{"formula": "AgCuIn4", "sg": "I422", "case": "-2% biaxial strain in the (110) plane", "xc": "GGA-PBEsol", "electronic DOS in a window of about ±0.2 eV centered on the Fermi energy [states/eV per atom]": 0.361, "average of the two in-plane principal stresses (tension taken as positive) [GPa]": -2.278}
{"formula": "L11 NiCu", "case": "at 4.5 GPa", "xc": "GGA-PBEsol", "remark": "without LO-TO splitting", "ω_max(Γ) [cm-1]": 312}
{"formula": "SnWO5", "sg": "I4mm, No. 107", "xc": "r²SCAN", "calculated direct band gap [eV]": 2.831}
{"formula": "SiSn", "sg": "P63mc, No. 186", "xc": "GFN1-xTB (tight binding)", "K0 [GPa]": 63}
{"formula": "Mg6Zn2CN", "sg": "P4/mmm, No. 123", "xc": "GGA-PBE", "a-axis length [angstrom]": 4.350, "c-axis length [angstrom]": 8.710, "calculated density [g/cm^3]": 3.049, "mean distance to the closest neighbouring atom [angstrom]": 2.339, "shortest center-to-vertex distance in the N coordination polyhedron [angstrom]": 2.148, "distance from N to its farthest first-shell neighbor [angstrom]": 2.175}
{"formula": "HfSi2N4", "sg": "Cc, No. 9", "case": "at 2 GPa", "xc": "SevenNet-0+D3(BJ) (machine-learned potential)", "V/N [A^3/atom]": 11}
{"formula": "zirconium orthosilicate", "sg": "P21212, No. 18", "xc": "r²SCAN", "calculated density [g/cm^3]": 5.044, "mean distance to the closest neighbouring atom [angstrom]": 1.810, "a-axis length [angstrom]": 4.502, "cell parameter along the b axis [angstrom]": 4.955, "c-axis length [angstrom]": 5.409, "average nearest-neighbor distance at the 6-coordinate Si site [angstrom]": 1.853, "measured": "ZrSiO4 (zircon, I41/amd): density = 4.56 g/cm³"}
{"formula": "AlB2As3", "sg": "Amm2", "xc": "LDA", "calculated band gap Eg [eV]": 0.7}
{"formula": "GaAl3N4", "sg": "P-4m2", "case": "at 15 GPa", "xc": "r²SCAN", "V/N [A^3/atom]": 10}
{"formula": "Bi4PO4Cl", "sg": "C2/m, No. 12", "case": "-2% biaxial strain in the (001) plane", "xc": "HSE06@PBE", "calculated band gap Eg [eV]": 0.9}
{"formula": "ZrNbCN", "sg": "R3m", "xc": "MS2", "electronic DOS in a window of about ±0.2 eV centered on the Fermi energy [states/eV per atom]": 0.322, "mean Fermi speed [10⁵ m/s]": 6.877}
{"formula": "Co3NiSi8", "sg": "Cmmm, No. 65", "xc": "GGA-PBEsol", "distance from Co to its farthest first-shell neighbor [angstrom]": 2.308}
{"formula": "Sc3Zn2InO8", "sg": "Cm, No. 8", "xc": "GGA-PBE", "shortest center-to-vertex distance in the Zn coordination polyhedron [angstrom]": 1.989, "distance from Zn to its farthest first-shell neighbor [angstrom]": 2.067}
{"formula": "chalcopyrite copper gallium selenide", "sg": "I-42d, No. 122", "case": "-0.8% biaxial strain in the (001) plane", "xc": "PET-OMAD-S (machine-learned potential)", "V/N [A^3/atom]": 21, "measured": "unstrained CuGaSe2 (I-42d): volume = 21.76 Å³/atom (293 K, diffraction)"}
{"formula": "Mg2PBr", "sg": "P3m1, No. 156", "xc": "RPBE+D3", "calculated band gap Eg [eV]": 1.9}
{"formula": "La2Y2Ni3O10", "sg": "I4/mmm, No. 139", "xc": "PBE+U", "a-axis length [angstrom]": 3.819, "c-axis length [angstrom]": 27.61}
{"formula": "Zr4Co2In5", "sg": "P2/m, No. 10", "case": "+3% biaxial strain in the (001) plane", "xc": "PET-OMAD-S (machine-learned potential)", "strain energy Es [meV atom⁻¹]": 14.91, "average of the two in-plane principal stresses (tension taken as positive) [GPa]": 4.095}
{"formula": "tetragonal zirconium oxysulfide", "sg": "P4/nmm, No. 129", "case": "+2% uniaxial strain along [110]", "xc": "PW91", "calculated band gap Eg [eV]": 0.8}
{"formula": "InGaSe2", "sg": "R3m, No. 160", "xc": "MACE-MPA-0+D3(BJ) (machine-learned potential)", "polycrystalline shear modulus in the Voigt-Reuss-Hill approximation [GPa]": 19.90, "isotropic Young's modulus in the Voigt–Reuss–Hill (VRH) scheme [GPa]": 49.94, "single-crystal elastic constant C11 [GPa]": 77.94, "single-crystal elastic constant C12 [GPa]": 26.84, "single-crystal elastic constant C13 [GPa]": 12.48, "single-crystal elastic constant C33 [GPa]": 54.55}
{"formula": "CoMnP", "sg": "P-62m, No. 189", "case": "-0.75% uniaxial strain along [1-100]", "xc": "GGA-PBEsol", "mean transverse normal strain [%]": 0.228}
{"formula": "RuIr", "sg": "P4/mmm, No. 123", "xc": "GGA-PBEsol", "calculated density [g/cm^3]": 17.77, "mean distance to the closest neighbouring atom [angstrom]": 2.685, "a-axis length [angstrom]": 2.685, "c-axis length [angstrom]": 3.800, "average nearest-neighbor distance at the 12-coordinate Ru site [angstrom]": 2.686}
{"formula": "tetragonal lanthanum oxychloride", "sg": "P4/nmm, No. 129", "case": "-3% biaxial strain in the (001) plane", "xc": "GGA-PBE", "out-of-plane strain ε⊥ for the (001) orientation [%]": 4.571}
{"formula": "magnesium aluminum hydride", "case": "2D sheet, +1% biaxial strain in its plane", "xc": "HSE06", "calculated direct band gap [eV]": 6.018}
{"formula": "Cd3Hg2S3Se2", "sg": "R3m, No. 160", "case": "-0.5% biaxial strain in the (0001) plane", "xc": "GGA-PBE", "a-axis length [angstrom]": 4.263, "c-axis length [angstrom]": 52.71, "calculated density [g/cm^3]": 5.959, "mean distance to the closest neighbouring atom [angstrom]": 2.595, "shortest center-to-vertex distance in the S coordination polyhedron [angstrom]": 2.563, "distance from S to its farthest first-shell neighbor [angstrom]": 2.603}